DFT results

According to derived from a Pourbaix diagram (r²SCAN, with tabulated energies of ions and oxides), quadruple perovskite CaCu3Mn4O12 (Im-3) has a maximum aqueous decomposition free energy per manganese atom between 0.6 and 1.5 V at pH 14 of 0.59 eV. At the derived from a Pourbaix diagram (r²SCAN+rVV10, with tabulated energies of ions and oxides) level, Cu2Mn3O8 (C2/m, monoclinic) shows a maximum aqueous decomposition free energy per manganese atom between 0.6 and 1.5 V at pH 14 of 0.75 eV.